First-principles data

## MnFeNi6 (P4/mmm), +3% uniaxial strain along [001]
MEAM (force field) results
energy relative to the unstrained cell: 4.381 meV/atom
uniaxial stress, positive in tension: 4.203 GPa

## Ga2BP3 (P3m1)
SCAN results
computed band gap: 1.1 eV

## NbSiC2 (P3m1)
r²SCAN results
density: 4.907 g/cm³
mean distance to the nearest neighbour: 1.963 Å
lattice constant a: 3.205 Å
lattice constant c: 22.07 Å
mean distance from the Nb site to its 4 nearest neighbours: 2.077 Å

## delta′-niobium(III) nitride
MS2 results
formation energy: -1.2 eV/atom
expt.: NbN (phase not stated): formation enthalpy -56.2 kcal/mol (298 K)

## Bi3Sb3SeS2Te6, 2D sheet, -1.6% biaxial strain in its plane
HSE06@PBE results
remark: doubtful
ionization energy: 4.8 eV

## Zn5S2Se3 (I-4m2)
optB86b-vdW results
volume: 22 Å³/atom

## WS2, sheet, +2% biaxial strain in its plane
HSE06@PBE results
computed smallest direct gap: 2.050 eV

## YSnSbS4, 2D sheet, on the lattice of ScSnSbS4
r²SCAN results
mean distance to the nearest neighbour: 2.723 Å
height between the outermost atoms: 9.958 Å
mean distance from the Y site to its 6 nearest neighbours: 2.743 Å

## Mn2CoNi (Pmmm), -1% biaxial strain in the (001) plane
GGA-PBEsol results
longest distance from Mn to its first shell of neighbours: 2.509 Å
strain normal to the (001) plane: 0.602 %

## Li2TaNbO6 (C2), -0.75% biaxial strain in the (001) plane
GGA-PBE results
lattice constant a: 5.060 Å
lattice constant b: 9.650 Å
lattice constant c: 5.138 Å
density: 5.179 g/cm³
mean distance to the nearest neighbour: 1.986 Å
shortest distance from Ta to its first shell of neighbours: 1.967 Å

## zincblende gallium monoarsenide (F-43m)
HSE results
computed band gap: 1.1 eV
expt.: band gap 1.42 eV (zincblende, 300 K, spectroscopic ellipsometry)

## LuBiAl2O6 (R3), +1.2% biaxial strain in the (0001) plane
SevenNet-0 (machine-learned potential) results
energy relative to the unstrained cell: 3.767 meV/atom
mean in-plane stress, positive in tension: 4.682 GPa

## Ta3NbIr4 (I4/mmm)
SevenNet-l3i5 (machine-learned potential) results
shear modulus (Hill average): 60.90 GPa
Young's modulus (Hill average): 170.1 GPa
elastic constant C11: 336.2 GPa
elastic constant C12: 238.1 GPa
elastic constant C13: 245.1 GPa
elastic constant C33: 341.6 GPa

## Pb2TiFeO6 (P4/mmm)
GGA-PBE results
net magnetic moment: 0.3 μB/atom

## Mo3ReS4Se4 (P-6m2), -1% biaxial strain in the (0001) plane
PBE+D3(BJ) results
strain normal to the (0001) plane: 0.400 %

## ZrTaNbN3 (Imm2), +1% uniaxial strain along [100]
rev-vdW-DF2 results
density of states within about 0.2 eV of the Fermi level: 0.383 states/eV per atom

## L12 Fe3Ga (Pm-3m)
GGA-PBE results
elastic constant C12: 158.4 GPa
elastic constant C44: 120.0 GPa
largest spin moment on one atom: 2.380 μB
Poisson's ratio (Hill average): 0.347
expt.: Fe3Ga (Fm-3m): ordered moment 2.5 μB (for Fe)

## platinum disulphide (P-3m1), -1% uniaxial strain along [11-20]
PBE+D3(BJ) results
mean transverse strain: 0.510 %

## ReWSe4 (P-6m2)
PBE+D3(BJ) results
formation energy: -0.3 eV/atom

## BaSnSe2Te, 2D sheet
LDA (VWN) results
density of states within about 0.2 eV of the Fermi level: 1.096 states/eV per atom

## hexagonal pentatitanium trisilicide
SevenNet-l3i5 (machine-learned potential) results
volume: 16 Å³/atom
expt.: volume 15.57 Å³/atom (diffraction)

## RuSi2 (Fm-3m)
GGA-PBE results
volume: 15 Å³/atom

## rock-salt SnAs (Fm-3m)
GGA-PBE results
volume: 24 Å³/atom

## YLuCl6, 2D sheet, +0.75% biaxial strain in its plane
PET-OMat-S (machine-learned potential) results
lowest optical phonon at the zone centre (negative if imaginary): 55.40 cm⁻¹

## SnPtS4, sheet, +0.5% biaxial strain in its plane
GGA-PBE results
ionization energy: 6.2 eV

## RuMo4 (I4/mmm), at 1.5 GPa
GGA-PBEsol results
density of states within about 0.2 eV of the Fermi level: 0.850 states/eV per atom

## Zr3Ti2N5 (I4/mmm)
GGA-PBEsol results
density: 6.673 g/cm³
mean distance to the nearest neighbour: 2.173 Å
lattice constant a: 3.143 Å
lattice constant c: 22.14 Å
mean distance from the Zr site to its 6 nearest neighbours: 2.227 Å

## GaAl2N3 (P3m1), +3% uniaxial strain along [0001]
SevenNet-0 (machine-learned potential) results
volume: 11 Å³/atom

## tetragonal zirconium(IV) oxide
r²SCAN results
volume: 11 Å³/atom
expt.: volume 11.13 Å³/atom (diffraction)

## In3Ga2As2Sb3 (Cm), -0.75% uniaxial strain along [100]
GGA-PBEsol results
longest distance from As to its first shell of neighbours: 2.640 Å
mean transverse strain: 0.183 %

## ScPb2TaO6 (Amm2), +4.5% biaxial strain in the (100) plane
GGA-PBE results
mean electron effective mass: 0.49 m_e

## HfZr2CN2 (P-3m1)
r²SCAN results
volume: 12 Å³/atom